First-principles data

Within r²SCAN, CuRu(112̄0) (P6̄m2) (d_slab = 7.8 Å) (remark: doubtful) is found to have a density of states within about 0.2 eV of the Fermi level of 1.217 states/eV per atom.
A neutral missing S atom (site 2 of 3) in a sheet of PS₃Zn (30-site supercell, all Δμ = 0 relative to the elemental phases) was studied in r²SCAN, where its defect formation energy equals 1.51 eV.
post-perovskite magnesium metagermanate(110) (Cmcm) (d_slab = 10.8 Å) was studied in r²SCAN, where its electron affinity equals 3.92 eV.
Within r2SCAN+rVV10, the (010) surface of VW2Si6 (Immm) (11.7 Å film) is found to have a density of states within about 0.2 eV of the Fermi level of 0.571 states/eV per atom.
Within GGA-PBEsol, Ag substituting for Ni in CoPt4Ni4 (I4/mmm) (1 in 12) is found to have a density of states within about 0.4 eV of the Fermi level of 1.370 states/eV per atom, a spin polarisation near the Fermi level of -50.67 %, a net spin moment of the cell of 18.18 μB and a largest spin moment on one atom of 1.882 μB.
The (11-20) surface of CsClF6 (R-3) (15.8 Å film) was studied in HSEsol, where its ionization energy equals 8.74 eV.
Within DD-RSH-CAM, Ba₃NaNbO₆ (R3̄c) is found to have a theoretical widest gap near the Fermi level of 6.009 eV and a theoretical gap between filled and empty levels of 6.009 eV.
The (10-10) surface of Y2Pd6Sb3 (P-62m) (13.1 Å film) was studied in HSE (remark: doubtful: the cells may differ in a second way, such as a distortion that only some of them made, so their differences needn't come from the stated change), where its work function equals 4.05 eV.
S₈Sn₃Ti (P2/m) was studied in TASK, where its theoretical smallest direct gap equals 1.343 eV.
Within HSE, a neutral missing Te atom (next to 2 Cd and 2 Hg) in ordered Cd₀.₆₂₅Hg₀.₃₇₅Se₀.₇₅Te₀.₂₅ (P1) (32 atoms per supercell) is found to have a theoretical widest gap near the Fermi level of 1.402 eV and a theoretical gap between filled and empty levels of 1.402 eV.
Within SG4, SnTi₁₂Zn₃ (Im3̄m) is found to have an energy of formation of -0.19 eV/atom.
tetragonal yttrium niobate was studied in DFT-LDA, where its theoretical band gap equals 3.66 eV. When YNbO4 (C2/c) is measured, the band gap is 4.1 eV (powder, absorption edge and luminescence excitation).